First-principles data

## sodium fluorotitanate (P321)
hybrid DFT (HSE06) results
calculated band gap: 7.2 eV

## lithium metagermanate (Cmc2₁)
hybrid DFT (HSE06) results
calculated band gap: 5.7 eV
measured: optical gap 6.0 eV

## Cs₂LiLuBr₆ (Fm3̄m)
hybrid DFT (HSE06) results
calculated band gap: 5.6 eV

## HfNCl (Pmmn)
hybrid DFT (HSE06) results
calculated band gap: 3.3 eV
measured: HfNCl (β, R-3m): band gap 3.5 eV (indirect, approximate)

## Ba₂BiBr (R3̄m)
hybrid DFT (HSE06) results
calculated band gap: 1.3 eV

## Cs₂AgYBr₆ (Fm3̄m)
hybrid DFT (HSE06) results
calculated band gap: 4.7 eV

## tricesium hexafluoroaluminate (Fm3̄m)
PBE0 results
calculated band gap: 9.2 eV

## KScO₂ (R3̄m)
hybrid DFT (HSE06) results
calculated band gap: 5.4 eV